DFT results

- Hf3WS8 (P-6m2, hexagonal): r2SCAN+D3(BJ) (remark: without LO-TO splitting) highest zone-center phonon 412 cm-1
- L12 Pd3Fe, P = 10 GPa: rev-vdW-DF2 (remark: without LO-TO splitting) highest zone-center phonon 244 cm-1
- Sc4La3BiO12 (P1), +1% biaxial strain in the (001) plane: DFT-PBEsol (remark: without LO-TO splitting) highest zone-center phonon 673 cm-1
- TaRhBa2O6 (Fm-3m, cubic): DFT-PBEsol (remark: without LO-TO splitting) highest zone-center phonon 799 cm-1
- GaAs, +2.25% [110]/[001] shear strain: DFT-PBEsol (remark: without LO-TO splitting) highest zone-center phonon 267 cm-1 [measured: unstrained GaAs (F-43m): highest zone-centre phonon 269 cm⁻¹ (far-infrared ellipsometry)]
- Ir3TiO8 (R-3, rhombohedral): PET-MAD-S 1.6 (machine-learned potential) (remark: without LO-TO splitting) highest zone-center phonon 634 cm-1
- Ga3BP3Sb (Amm2), on the lattice of Al3BP3Sb: DFT (r2SCAN) (remark: without LO-TO splitting) highest zone-center phonon 591 cm-1
- zircon-type LuPO4: DFT (r2SCAN) (remark: without LO-TO splitting) highest zone-center phonon 1068 cm-1 [measured: highest zone-centre phonon 1067 cm⁻¹ (295 K, micro-Raman)]